With DFT-PBE, we obtain for the (010) surface of TiTa3NbC5 [Imm2] (4.4 Å film) (remark: doubtful) an electronic density of states near the Fermi level (within about 0.2 eV) of 0.399 states/eV per atom. Calculations on an ultrathin sheet of WTe2 [Pmn21] (3 layers) with DFT (LDA) yield an electronic density of states near the Fermi level (within about 0.2 eV) of 0.213 states/eV per atom. With DFT-PBE, we obtain for CoNi2Si6(100) surface [I4/mmm] (3.8 Å film) an electronic density of states near the Fermi level (within about 0.2 eV) of 0.504 states/eV per atom. Calculations on full-Heusler MnFe2Si with DFT-PBEsol yield an electronic density of states near the Fermi level (within about 0.2 eV) of 0.992 states/eV per atom, a spin polarization near E_F of 98.18 % and a maximum local spin moment of 2.389 μ_B. Calculations on Ag2Cd [Immm] with optB88-vdW yield an electronic density of states near the Fermi level (within about 0.2 eV) of 0.299 states/eV per atom and an average Fermi velocity of 13.12 10⁵ m/s. With DFT (LDA), we obtain for WTiC2 [R-3m] an electronic density of states near the Fermi level (within about 0.2 eV) of 0.305 states/eV per atom and an average Fermi velocity of 6.139 10⁵ m/s. Calculations on ScNi2Si2(100) surface [I4/mmm] (3.8 Å film) with DFT-r2SCAN yield an electronic density of states near the Fermi level (within about 0.2 eV) of 0.668 states/eV per atom. Calculations on NiCu3(11-20) surface [R-3m] (5.0 Å film) with DFT-r2SCAN yield an electronic density of states near the Fermi level (within about 0.2 eV) of 0.504 states/eV per atom, a spin polarization near E_F of -25.86 % and a maximum local spin moment of 0.672 μ_B. Calculations on Ta2NbTe6(010) surface [Cm] (5.4 Å film) with DFT-PBE yield an electronic density of states near the Fermi level (within about 0.2 eV) of 0.695 states/eV per atom. With r2SCAN+SOC, we obtain for AuCuSb(010) surface [Pmm2] (10.5 Å film) an electronic density of states near the Fermi level (within about 0.2 eV) of 0.342 states/eV per atom. Calculations on WSiC2(010) surface [Pmn21] (13.3 Å film) with DFT-PBEsol yield an electronic density of states near the Fermi level (within about 0.2 eV) of 0.778 states/eV per atom. With DFT-r2SCAN, we obtain for WSiGe(010) surface [Pmmn] (8.1 Å film) an electronic density of states near the Fermi level (within about 0.2 eV) of 0.598 states/eV per atom. When Co (cubic close-packed (fcc), nanocrystalline, Fm-3m) is measured, the ordered moment is 1.8 μB (film, 21.6 nm, for Co, 300 K, SQUID magnetometry). Calculations on β-Co with WC yield an electronic density of states near the Fermi level (within about 0.2 eV) of 1.135 states/eV per atom, an average Fermi velocity of 3.763 10⁵ m/s, a spin polarization near E_F of -72.45 % and a maximum local spin moment of 1.646 μ_B. With DFT-PBE, we obtain for a (001)-oriented film of PdAl (about 7 Å thick, with Hf for the outermost Al) an electronic density of states near the Fermi level (within about 0.2 eV) of 0.469 states/eV per atom. Calculations on B2 AuZn(110) surface [Pm-3m] (13.5 Å film) with DFT-PBEsol yield an electronic density of states near the Fermi level (within about 0.2 eV) of 0.313 states/eV per atom. Calculations on SrAlSi(11-20) surface [P-6m2] (8.5 Å film) with r2SCAN+D4 yield an electronic density of states near the Fermi level (within about 0.2 eV) of 0.432 states/eV per atom.